DFT results

2H-tungsten(IV) selenide (P6₃/mmc), +3.38% shear deformation between [11-20] and [1-100] | TASK | harmonic mean of the directional hole effective masses 0.787 m_0; vs measured: WSe2 (1H monolayer, P63/mmc): hole mass 0.4 m_e (monolayer, doped, scanning SET compressibility)
CO₂ (carbon dioxide) (Pbcn), external pressure of 4.5 GPa | r2SCAN+rVV10 (remark: doubtful) | harmonic mean of the directional hole effective masses 2.058 m_0